First-principles data

With r2SCAN+rVV10, we obtain for K$_2$AgRhCl$_6$ in P$\bar{3}$m1, trigonal a G of 5 GPa and a modulus of elasticity of 13 GPa.

Calculations on Cu$_2$SnSeS$_2$ in Cmc2$_1$, orthorhombic with r2SCANh yield a calculated E$_g$ (direct) of 0.59 eV, a mass density of 5.12 g/cm^3 and a formation energy ΔE$_{cp}$ relative to the most competing phases of 9 meV per atom.

Calculations on La$_4$GeTe$_3$ in Cmmm, orthorhombic with r2SCAN+rVV10 yield a mass density of 6.32 g/cm^3, a formation energy ΔE$_{cp}$ relative to the most competing phases of 2 meV per atom, a cohesive energy of 5.25 eV per atom and a total density of states (TDOS) at E$_F$ of 0.42 per eV per atom.

With DFT-r2SCAN, we obtain for Sc$_5$As$_2$ (310) in C2/c, monoclinic a specific surface energy of 1.13 J/m².

Calculations on Ti$_2$NbSn in Fm$\bar{3}$m, cubic with DFT-r2SCAN yield a cell volume per atom of 17.8 Å³ per atom.

With BSE on r2SCAN, we obtain for lithium rubidium molybdate in Cc, monoclinic an O K-edge linear dichroism of 2.67 Mb and an energy of the first O K-edge peak below the conduction band minimum (BSE) of 4.1 eV.

With DFT-r2SCAN, we obtain for Sc4TaN5 in P63/mmc a magnetic moment of 0.00 μB per atom.

In experiments on GaSe (P63/mmc), the band gap is 2.0 eV. Calculations on 2H beta-gallium monoselenide with DFT-HSE06 yield a calculated VBM–CBM gap of 1.88 eV.

Calculations on Ta$_2$TeSe$_2$ (10$\bar{1}$) in P2$_1$/m, monoclinic with r2SCAN+rVV10 yield a specific surface energy of 0.37 J/m².

With DFT-PBEsol, we obtain for CaPt$_4$Si$_2$ in P4$_2$/mnm, tetragonal an electron-phonon resistivity ρ$_e$-ph at 300 K in the lowest-resistivity direction (SOC included) of 21.08 uOhm cm, a resistivity anisotropy ρ$_{max}$/ρ$_{min}$ with SOC of 3.76, a phonon contribution to the resistivity at 77 K (Ziman formula, spin-orbit effects included) of 7.47 uOhm cm, a temperature coefficient of the phonon-limited resistivity at 300 K with spin-orbit coupling of 0.361 % per K, a Drude momentum relaxation time at T = 300 K including spin–orbit interaction of 10.5 fs and a PBEsol plasma energy including spin-orbit coupling of 3.37 eV.

With r2SCAN+rVV10, we obtain for PdSeS in P212121 a cell volume per atom of 20.5 Å³ per atom.

With DFT-r2SCAN, we obtain for Mg$_6$GeO$_8$ in Fm$\bar{3}$m, cubic a formation energy of -2.77 eV per atom.